Calculated properties

Pb3HgSe2Te2 (R-3m)
functional: DFT (r2SCAN)
volume: 30.4 Å3/atom

Ga7P6Sb (R3m, rhombohedral)
functional: DFT (PBEsol)
volume: 21.2 Å3/atom

α-Zr
functional: EAM (force field)
volume: 23.2 Å3/atom
experiment: volume = 23.28 Å³/atom (diffraction)

Ag2ZnSnS4 (I-42m)
functional: PET-OMat-S (machine-learned potential)
volume: 23.5 Å3/atom

CaMnAlIn2 (P4/mmm, tetragonal)
functional: rMS-RPBEl
remark: not the ground state; doubtful
volume: 23.3 Å3/atom

C40 WAl2, under 4 GPa
functional: EAM (force field)
volume: 16.0 Å3/atom

BaCeCo2O6 (P4/mmm, tetragonal)
functional: DFT (PBEsol)
volume: 10.9 Å3/atom

Mg6S5Se (R3m, rhombohedral)
functional: DFT (r2SCAN)
volume: 23.2 Å3/atom

Al3Sb2Se (Immm)
functional: PET-OMAD-S (machine-learned potential)
volume: 21.7 Å3/atom

monoclinic SrAl2O4, (100) in-plane biaxial strain of -1.5%
functional: rigid-ion Morse (force field)
volume: 13.0 Å3/atom
experiment: unstrained SrAl2O4 (P21): volume = 13.71 Å³/atom (diffraction)

Tl2O6BrCl (R3m, rhombohedral)
functional: BLYP
volume: 20.7 Å3/atom

Ni5Cu7 (P3m1, trigonal), (0001) in-plane biaxial strain of -1.2%
functional: MEAM (force field)
volume: 11.2 Å3/atom

Ti2Ni4SnGa (P4/mmm, tetragonal)
functional: DFT (PBEsol)
volume: 13.3 Å3/atom

CuScSeTe (R3m, rhombohedral)
functional: DFT (r2SCAN)
volume: 27.1 Å3/atom

Cs2AgRhF6 (Fm-3m, cubic)
functional: DFT (PBEsol)
volume: 17.0 Å3/atom

Mg2Sc6O (Fm-3m), -3% biaxial strain in the (110) plane
functional: HSE12s
volume: 20.1 Å3/atom